HSE06+D3 gives hexagonal zinc indium sulfide (space group P-3m1, No. 164) a computed smallest direct gap of 1.161 eV and a hole mass (harmonic mean over directions) of 2.749 m_e. Experiment gives ZnIn2S4 (P63mc) a band gap of 2.46 eV (powder, diffuse reflectance).
TASK predicts that Al4AsGa2P5 (space group P3m1, No. 156) has a computed smallest direct gap of 2.735 eV.
DFT-PBEsol gives Al4In2P3Sb3 (space group P-4m2, No. 115) a computed smallest direct gap of 0.385 eV.
HSE12 predicts that ordered Ga2Al1.5In0.5As3Bi (space group Cm, No. 8) has a computed smallest direct gap of 0.737 eV.
SCAN+rVV10 gives HfMgO5Ti (space group Cmc21, No. 36) ((001) in-plane biaxial strain of +2.4%) a computed smallest direct gap of 3.608 eV.
DFT-PBEsol predicts that sodium lanthanum titanate (NaLaTi2O6) (space group P4/mmm, No. 123) (with the lattice vectors of NaLaSn2O6) has a computed smallest direct gap of 1.917 eV.
DFT-HSE06 gives Cs2SiZn (space group Cmcm, No. 63) ((001) in-plane biaxial strain of -1%) a computed smallest direct gap of 1.000 eV, a hole mass (harmonic mean over directions) of 0.647 m_e, an energy relative to the unstrained cell of 0.592 meV/atom and a mean in-plane stress, positive in tension of -0.249 GPa.
PBE0 gives As4Ba3Cu2Mg2 (space group P-3m1, No. 164) (with the lattice vectors of Ba3Mg2Cu2Sb4) a computed smallest direct gap of 1.260 eV.
LDA (VWN) predicts that BaBiBrCa (space group R-3m, No. 166) (-3% [1-100] uniaxial strain) has a computed smallest direct gap of 1.620 eV.
DFT-HSE06 gives ordered SrAgBiSe1.5S1.5 (space group Pm, No. 6) a computed smallest direct gap of 1.770 eV.
DFT-HSE06 predicts that Al3B2P3As2 (space group R3m) has a computed smallest direct gap of 1.412 eV.
MS2 predicts that ordered SnHf0.25Zr0.75S3 (space group Pm, No. 6) has a computed smallest direct gap of 1.217 eV.
DFT-r2SCAN predicts that La2Zr2O7 (space group Fd-3m) (-1% biaxial strain in the (001) plane) has a computed smallest direct gap of 4.511 eV.
DD-RSH-CAM gives Ag6SbNbS8 (space group P-4m2) a computed smallest direct gap of 3.683 eV.
HSEsol predicts that ordered Mg0.5Zn0.25Hg0.25S0.25Se0.75 (space group Pm, No. 6) has a computed smallest direct gap of 1.730 eV.
vdW-DF-C09 gives AgCrCuO4 (space group I-4, No. 82) a computed smallest direct gap of 0.625 eV.
r²SCANh predicts that Bi3GaS3Te3 (space group Pm, No. 6) has a computed smallest direct gap of 1.322 eV and a median energy of the optical transitions of 3.603 eV.
LC-ωPBE predicts that double perovskite tricalcium tungstate has a computed smallest direct gap of 10.33 eV and a median energy of the optical transitions of 15.83 eV.
DFT-HSE06 predicts that ordered Zn1.5Cd0.5GaNO2 (space group P1, No. 1) (-1.5% [100] uniaxial strain) has a computed smallest direct gap of 2.213 eV.
HSE06+D3(BJ) predicts that CFN (space group I4mm, No. 107) has a computed smallest direct gap of 7.912 eV.
r²SCAN50+SOC gives C9H8INO2S (space group P-1, No. 2) (external pressure of 6 GPa) a computed smallest direct gap of 5.770 eV.
optB86b-vdW predicts that Mg2OS (space group Pmmn) has a computed smallest direct gap of 3.318 eV.
DFT-HSE06 predicts that ordered Pb2CdO2Br0.5Cl1.5 (space group P1, No. 1) ((010) in-plane biaxial strain of -0.75%) has a computed smallest direct gap of 3.485 eV and a hole mass (harmonic mean over directions) of 1.189 m_e.
DFT-PBEsol gives Ag2HgSiS2Te2 (space group C2) a computed smallest direct gap of 0.338 eV.